DFT results

* RaTaNbSe4 [Pbcm]: r²SCAN lattice thermal conductivity κ_a at room temperature from r2SCAN BTE calculations 3.86 W m⁻¹ K⁻¹, b-axis lattice thermal conductivity at room temperature from the Boltzmann transport equation with r2SCAN 1.70 W m⁻¹ K⁻¹, c-axis lattice thermal conductivity at room temperature from the Boltzmann transport equation with r2SCAN 3.22 W m⁻¹ K⁻¹, phonon mean-free-path at a normalised accumulated thermal conductivity of 0.5 at room temperature (Peierls–Boltzmann equation, r²SCAN) 31.6 nm, average lattice thermal conductivity κ_L at room temperature without isotope scattering (Boltzmann transport equation, r2SCAN) 2.99 W m⁻¹ K⁻¹, relative weight of four-phonon processes in the scattering of heat-conducting phonons at room temperature (r2SCAN Boltzmann transport) 4.0 %
* BiO2 [C2/c]: r²SCAN lattice thermal conductivity κ_a at room temperature from r2SCAN BTE calculations 5.09 W m⁻¹ K⁻¹, b-axis lattice thermal conductivity at room temperature from the Boltzmann transport equation with r2SCAN 4.08 W m⁻¹ K⁻¹, c-axis lattice thermal conductivity at room temperature from the Boltzmann transport equation with r2SCAN 5.47 W m⁻¹ K⁻¹, phonon mean-free-path at a normalised accumulated thermal conductivity of 0.5 at room temperature (Peierls–Boltzmann equation, r²SCAN) 18.1 nm, average lattice thermal conductivity κ_L at room temperature without isotope scattering (Boltzmann transport equation, r2SCAN) 4.60 W m⁻¹ K⁻¹, relative weight of four-phonon processes in the scattering of heat-conducting phonons at room temperature (r2SCAN Boltzmann transport) 10.2 %
* Cd2Si2AsP3 [C2]: r²SCAN lattice thermal conductivity κ_a at room temperature from r2SCAN BTE calculations 9.93 W m⁻¹ K⁻¹, b-axis lattice thermal conductivity at room temperature from the Boltzmann transport equation with r2SCAN 10.00 W m⁻¹ K⁻¹, c-axis lattice thermal conductivity at room temperature from the Boltzmann transport equation with r2SCAN 10.54 W m⁻¹ K⁻¹, phonon mean-free-path at a normalised accumulated thermal conductivity of 0.5 at room temperature (Peierls–Boltzmann equation, r²SCAN) 368.2 nm, average lattice thermal conductivity κ_L at room temperature without isotope scattering (Boltzmann transport equation, r2SCAN) 10.29 W m⁻¹ K⁻¹, relative weight of four-phonon processes in the scattering of heat-conducting phonons at room temperature (r2SCAN Boltzmann transport) 9.0 %
* B1 AlN: r2SCAN+rVV10 lattice thermal conductivity κ_a at room temperature from r2SCAN BTE calculations 79.52 W m⁻¹ K⁻¹, b-axis lattice thermal conductivity at room temperature from the Boltzmann transport equation with r2SCAN 79.52 W m⁻¹ K⁻¹, c-axis lattice thermal conductivity at room temperature from the Boltzmann transport equation with r2SCAN 79.52 W m⁻¹ K⁻¹, phonon mean-free-path at a normalised accumulated thermal conductivity of 0.5 at room temperature (Peierls–Boltzmann equation, r²SCAN) 67.8 nm, average lattice thermal conductivity κ_L at room temperature without isotope scattering (Boltzmann transport equation, r2SCAN) 79.57 W m⁻¹ K⁻¹, relative weight of four-phonon processes in the scattering of heat-conducting phonons at room temperature (r2SCAN Boltzmann transport) 5.4 % [expt.: AlN (P63mc): thermal conductivity 2.5 W/(cm K), or 250 W/(m K) (single crystal, 300 K, grown by sublimation), thermal conductivity 180 W/(m K) (ceramic, sintered)]
* Pb7Bi4Se13 [C2/m]: r2SCAN+rVV10 lattice thermal conductivity κ_a at room temperature from r2SCAN BTE calculations 0.63 W m⁻¹ K⁻¹, b-axis lattice thermal conductivity at room temperature from the Boltzmann transport equation with r2SCAN 0.94 W m⁻¹ K⁻¹, c-axis lattice thermal conductivity at room temperature from the Boltzmann transport equation with r2SCAN 0.37 W m⁻¹ K⁻¹, phonon mean-free-path at a normalised accumulated thermal conductivity of 0.5 at room temperature (Peierls–Boltzmann equation, r²SCAN) 9.4 nm, average lattice thermal conductivity κ_L at room temperature without isotope scattering (Boltzmann transport equation, r2SCAN) 0.65 W m⁻¹ K⁻¹, relative weight of four-phonon processes in the scattering of heat-conducting phonons at room temperature (r2SCAN Boltzmann transport) 12.0 %
* BeSeO4 [C222_1]: r2SCAN+rVV10 lattice thermal conductivity κ_a at room temperature from r2SCAN BTE calculations 6.71 W m⁻¹ K⁻¹, b-axis lattice thermal conductivity at room temperature from the Boltzmann transport equation with r2SCAN 6.12 W m⁻¹ K⁻¹, c-axis lattice thermal conductivity at room temperature from the Boltzmann transport equation with r2SCAN 8.74 W m⁻¹ K⁻¹, phonon mean-free-path at a normalised accumulated thermal conductivity of 0.5 at room temperature (Peierls–Boltzmann equation, r²SCAN) 34.6 nm, average lattice thermal conductivity κ_L at room temperature without isotope scattering (Boltzmann transport equation, r2SCAN) 7.25 W m⁻¹ K⁻¹, relative weight of four-phonon processes in the scattering of heat-conducting phonons at room temperature (r2SCAN Boltzmann transport) 24.5 %
* 2H-InSe [P6_3/mmc]: r2SCAN+rVV10 lattice thermal conductivity κ_a at room temperature from r2SCAN BTE calculations 12.05 W m⁻¹ K⁻¹, b-axis lattice thermal conductivity at room temperature from the Boltzmann transport equation with r2SCAN 12.05 W m⁻¹ K⁻¹, c-axis lattice thermal conductivity at room temperature from the Boltzmann transport equation with r2SCAN 1.66 W m⁻¹ K⁻¹, phonon mean-free-path at a normalised accumulated thermal conductivity of 0.5 at room temperature (Peierls–Boltzmann equation, r²SCAN) 101.3 nm, average lattice thermal conductivity κ_L at room temperature without isotope scattering (Boltzmann transport equation, r2SCAN) 8.75 W m⁻¹ K⁻¹, relative weight of four-phonon processes in the scattering of heat-conducting phonons at room temperature (r2SCAN Boltzmann transport) 16.5 % [expt.: InSe (R3m): thermal conductivity 8.5 W/(m K) (in the basal plane, 295 K, beam-offset time-domain thermoreflectance); InSe (γ, R3m): thermal conductivity 0.76 W/(m K) (along c)]
* Ba4PdAs2 [Cc]: r2SCAN+rVV10 lattice thermal conductivity κ_a at room temperature from r2SCAN BTE calculations 0.83 W m⁻¹ K⁻¹, b-axis lattice thermal conductivity at room temperature from the Boltzmann transport equation with r2SCAN 0.86 W m⁻¹ K⁻¹, c-axis lattice thermal conductivity at room temperature from the Boltzmann transport equation with r2SCAN 0.89 W m⁻¹ K⁻¹, phonon mean-free-path at a normalised accumulated thermal conductivity of 0.5 at room temperature (Peierls–Boltzmann equation, r²SCAN) 19.0 nm, average lattice thermal conductivity κ_L at room temperature without isotope scattering (Boltzmann transport equation, r2SCAN) 0.87 W m⁻¹ K⁻¹, relative weight of four-phonon processes in the scattering of heat-conducting phonons at room temperature (r2SCAN Boltzmann transport) 7.5 %